Calculated properties

Within PET-MAD-S 1.6 (machine-learned potential), BAlNP in Pmm2 (remark: doubtful: it relaxed to a cell whose proportions differ from the given one's by over 8%) is found to have an atomic volume of 11.3 A^3/atom.
AgAl in P4/nmm, #129 was studied in PET-OMAD-S (machine-learned potential), where its atomic volume equals 16.2 A^3/atom. In the lab, AgAl (R-3m) shows a volume of 17.18 Å³/atom (diffraction).
δ-Ni2Al3 (at a pressure of 6 GPa) was studied in PBEsol, where its atomic volume equals 13.0 A^3/atom.
Within PET-OMAD-S (machine-learned potential), GeS in R3m, #160 is found to have an atomic volume of 19.5 A^3/atom. Experiment gives GeS (Pnma) a volume of 20.48 Å³/atom (diffraction).
rhombohedral Sb in R-3m, #166 (at a pressure of 2 GPa) was studied in PBEsol, where its atomic volume equals 28.7 A^3/atom. When Sb (R-3m) at ambient pressure is measured, the volume is 30.14 Å³/atom (diffraction).
Within r²SCAN+D3(BJ), tetragonal GeO2 is found to have an atomic volume of 9.3 A^3/atom. Experiment gives GeO2 (P42/mnm) a volume of 9.23 Å³/atom (diffraction).
Within LDA, VP in P6_3/mmc, #194 is found to have an atomic volume of 13.1 A^3/atom.
Within optB86b-vdW, B2NAs in P-4m2 (-2% biaxial strain in the (001) plane) is found to have an atomic volume of 9.3 A^3/atom.
NiAgCu2 in I4/mmm was studied in PBEsol, where its atomic volume equals 12.4 A^3/atom.
VF2 in Fm-3m was studied in PBE, where its atomic volume equals 11.6 A^3/atom. Experimentally, VF2 (P42/mnm) has a volume of 12.44 Å³/atom (diffraction).
Within SevenNet-0 (machine-learned potential), CrB-type NbB is found to have an atomic volume of 11.6 A^3/atom. Experimentally, it has a volume of 11.39 Å³/atom (diffraction).
ZrC2 in P6/mmm, #191 was studied in PBE, where its atomic volume equals 9.9 A^3/atom.
Within PET-OMAD-S (machine-learned potential), K2HI in P4/mmm, #123 is found to have an atomic volume of 36.8 A^3/atom.
Within PW91, fluorite-type LuH2 is found to have an atomic volume of 10.4 A^3/atom. In the lab, LuH2 (Fm-3m) shows a volume of 10.62 Å³/atom (diffraction).
Within PBEsol, Al2NP in P3m1, #156 is found to have an atomic volume of 14.9 A^3/atom.
Al3N2As in P3m1, #156 was studied in PET-MAD-S 1.6 (machine-learned potential), where its atomic volume equals 13.6 A^3/atom.
Within LDA, BaGe2 in P-3m1, #164 is found to have an atomic volume of 26.3 A^3/atom. Experiment gives BaGe2 (I41/amd) a volume of 27.76 Å³/atom (diffraction).
Within PET-OMAD-S (machine-learned potential), fluorite-type HgF2 is found to have an atomic volume of 14.1 A^3/atom. Experimentally, it has a volume of 14.17 Å³/atom (diffraction).
Within r2SCAN, L21-AlNi2Ti is found to have an atomic volume of 12.5 A^3/atom.
Within PBEsol+D3, InGaP2 in P3m1, #156 is found to have an atomic volume of 22.8 A^3/atom.
Within PBEsol, Nb2TaB6 in R-3m, #166 is found to have an atomic volume of 9.1 A^3/atom.
Within WC, NiAs-type TiS is found to have an atomic volume of 14.5 A^3/atom. In experiments on it, the volume is 15.18 Å³/atom (diffraction).
Within PBEsol, alpha-quartz SiO2 (biaxial ε_∥ = +1%, (0001) plane) is found to have an atomic volume of 13.1 A^3/atom. Experiment gives unstrained SiO2 (P3221) a volume of 12.56 Å³/atom (diffraction).
CrB-type PbBa was studied in PET-OMAD-S (machine-learned potential), where its atomic volume equals 40.2 A^3/atom.